Compound & Space group & Case & Method & Calculated band-gap energy [eV] & experiment \\
\hline
trigonal Ba3RuFe2O9 & No. 164 & - & hybrid DFT (HSE06) & 0.0 & - \\
alpha-Sr2VO4 & - & (100) plane strained biaxially by -0.5% & DFT-PBEsol & 0.0 & Sr2VO4 (I4/mmm): band gap = 0.2 eV (film, optical conductivity) \\
orthorhombic Cd2SiO4 & No. 55 & - & MN12-SX & 2.8 & - \\
MgCd4Zn3S8 & P3m1 & - & GW (G0W0@PBE) & 2.2 & - \\
monoclinic Co3Cu2Ni & No. 12 & at the lattice parameters of Co3Cu2Al & SOGGA11 & 0.0 & - \\
hexagonal TiS & No. 187 & (11-20) plane strained biaxially by +2.4% & HSE12 & 0.0 & - \\
orthorhombic Mn7Ni & No. 47 & (001) plane strained biaxially by +4.5% & PBEsol+DMFT & 0.0 & - \\
orthorhombic ordered Ge0.375Si0.625 & No. 25 & - & hybrid DFT (HSE06) & 0.9 & - \\
monoclinic C12H12S4 & No. 14 & pressurized to 2 GPa & HSE06+D3(BJ) & 2.1 & - \\
orthorhombic Ba2Ca2ZnCu & No. 38 & - & hybrid DFT (HSE06) & 0.0 & - \\
rhombohedral BaLaPSe & No. 160 & - & DD-RSH-CAM & 1.6 & - \\
tetragonal Rb2CdGeTe4 & No. 121 & - & TPSSh & 1.3 & - \\